Computed values

When unstrained Nb3Sn (Pm-3n) is measured, the volume is 18.64 Å³/atom (diffraction). Calculations on A15 Nb3Sn (space group Pm-3n) (+1.6% uniaxial strain along [001]) with MACE-MPA-0 (machine-learned potential) yield an average volume per atom of 19.2 Å3/atom. With PET-OMat-S (machine-learned potential), we obtain for monoclinic Ir1 Ni2 Pt1 Sc2 (space group C2/c, no. 15) (sheared by +1.12% between the [001] and [010] axes) an E(ε) − E(0) of 0.458 meV per atom and a shearing stress of 0.840 GPa. With PBEsol, we obtain for orthorhombic Hf1 Mo1 N3 W1 (space group Imm2, no. 44) a density of states within about 0.2 eV of the Fermi energy of 0.497 states/eV per atom. Experimentally, Au2 Ba1 (P6/mmm) has a volume of 27.44 Å³/atom (diffraction). Calculations on hexagonal Au2 Ba1 (space group P6/mmm, no. 191) with PET-OMAD-S (machine-learned potential) yield an average volume per atom of 27.2 Å3/atom. With r2SCAN+rVV10, we obtain for trigonal Cu2 Li1 P2 Yb1 (space group P3̄m1, no. 164) a heat of formation of -0.84 eV per atom. Calculations on rhombohedral Hg2 Pb1 Se4 Zn1 (space group R3m, no. 160) with mBEEF (remark: doubtful: it includes the strain energy of another functional's geometry) yield a heat of formation of -0.34 eV per atom. Calculations on monoclinic Hg5 S8 Zn3 (space group Pm, no. 6) with PET-OMAD-S (machine-learned potential) (remark: without LO-TO splitting) yield a highest-frequency Γ mode without LO–TO splitting of 312 cm-1. With LDA, we obtain for tetragonal La1 Mn1 Sn2 Ti1 (space group I4̄m2, no. 119) a magnetic moment per atom of 0.39 μB per atom. With PBEsol, we obtain for trigonal Cs1 F6 Li1 Zn1 (space group P3̄1c, no. 163) a heat of formation of -2.00 eV per atom. Calculations on cubic Al1 Mg2 Nb1 O6 (space group Fm3̄m, no. 225) with BEEF-vdW yield a heat of formation of -2.46 eV per atom. Experimentally, Cl2 Sr1 (fluorite, Fm-3m) has a density of 3.052 g/cm³ (300 K, X-ray). With HSE06+D3, we obtain for rhombohedral Cl2 Sr1 (space group R3̄m, no. 166) a volumetric mass density of 2.860 g/cm3, a mean nearest-neighbour distance of 2.929 Å, a length of lattice vector a of 4.603 Å, a lattice parameter c of 30.10 Å and a mean distance d_avg of the 3 nearest atoms from the Cl site of 2.935 Å. With TPSS, we obtain for YAlTa2O8 (space group I-4) an electron effective mass of 1.31 mₑ. With PBEsol, we obtain for Ni7Ge3Si (space group P-6m2) an average volume per atom of 11.8 Å3/atom. Calculations on orthorhombic Ag1 Li1 Sc2 Te4 (space group Ima2, no. 46) with HSE06 yield an average volume per atom of 26.7 Å3/atom. Calculations on 1T-MoS₂ (at 1 GPa) with r2SCAN+D3(BJ) yield a density of states within about 0.2 eV of the Fermi energy of 0.391 states/eV per atom and a mean Fermi speed of 4.092 10⁵ m/s. With PBEsol, we obtain for tetragonal Ag1 Fe2 Ga3 (space group P4/mmm, no. 123) (ferromagnetic (100) sheets with alternating magnetization) a volumetric mass density of 9.038 g/cm3 and a mean nearest-neighbour distance of 2.514 Å.